DFT results

crystal  space group  functional  bulk modulus [GPa]  experiment
LuAg4  No. 87  r²SCAN  98  -
KCaBi  No. 62  r2SCAN+rVV10  24  -
SrAlSn  No. 187  r²SCAN  41  -
rhombohedral gallium fluoride  -  r2SCAN+U  43  bulk modulus = 28 GPa (powder, angle-dispersive X-ray diffraction up to 10 GPa)
KNaSi8  No. 156  r2SCAN+rVV10  34  -
Ag2HgSnS4  No. 7  r2SCAN+rVV10  58  -
Ba(OH)Br·2H2O  P4/nmm  r2SCAN+rVV10  31  -
CrFeBe4  No. 164  r²SCAN  132  -
C14 YOs2  No. 194  PBE  211  -
Ti7Rh2B10  No. 65  PBE  233  -
Sc3CNF2  No. 11  r2SCAN+rVV10  78  -
LaCoBeSi2  I-4m2  r²SCAN  111  -
Mg3Pb  No. 221  r²SCAN  42  -
Tl2PbBr4  No. 9  r2SCAN+rVV10  25  -
Ra3BaSi2O4  No. 11  r²SCAN  42  -
CuTaS3  No. 62  r²SCAN  24  -